Simulation summary

crystal & space group & case & theory & result & experimental value \\
\hline
Pb2MnTeO6 & I4/mmm & - & r2SCAN & largest spin moment on one atom 4.450 μB & - \\
VZrN2Cl & F222 & - & HSE06 & largest spin moment on one atom 1.452 μB & - \\
Zr4CoSb & P4/mcc & - & PBE & largest spin moment on one atom 0.000 μB & - \\
rhombohedral BiFeO3 & - & (0001) plane strained biaxially by +1%, remaining dimensions unchanged & PBE & largest spin moment on one atom 3.716 μB; energy relative to the unstrained cell 2.036 meV/atom; mean in-plane stress, positive in tension 2.893 GPa & unstrained BiFeO3 (rhombohedrally distorted perovskite, R3c): ordered moment = 4.11 μB (single crystal, for Fe) \\
KCr3O8 & C2/m & - & rSCAN & largest spin moment on one atom 1.780 μB & - \\
rutile-type CoF2 & - & (001)-plane biaxial strain: -2.4% & PBE+U & largest spin moment on one atom 2.798 μB & unstrained CoF2 (P42/mnm): ordered moment = 2.57 μB (for Co, at a low temperature) \\
HgFeO2 & Fddd & - & r2SCAN & largest spin moment on one atom 3.720 μB & - \\
Li4CuCoO4 & P2/m & (001)-plane biaxial strain: +0.5% & RPBE & largest spin moment on one atom 1.037 μB & - \\
Bi2FeAlO6 & R3 & +3.38% shear strain between [0001] and [11-20] & PBE & largest spin moment on one atom 4.146 μB & - \\
PrMn3C2 & P6/mmm & - & LDA & largest spin moment on one atom 0.000 μB & - \\
BiMn2ScO6 & R3 & (0001)-plane biaxial strain: -2.4% & r2SCAN & largest spin moment on one atom 4.133 μB & - \\
KCoF3 & P4/mmm & pressure: 1.5 GPa & HSE06 & largest spin moment on one atom 2.772 μB & KCoF3 (P4/mmm) at ambient pressure: ordered moment = 3.33 μB (powder, for Co, neutron diffraction) \\
Ag2Mn9O19 & C2/m & - & r2SCAN & largest spin moment on one atom 3.570 μB & - \\
MnSbSe2I & C2/m & FM & LDA & largest spin moment on one atom 4.406 μB & - \\
HfVO4 & P2_1/c & - & PBE & largest spin moment on one atom 0.981 μB & - \\
SrNi2B2O7 & C2 & - & PBE+U & largest spin moment on one atom 2.060 μB & - \\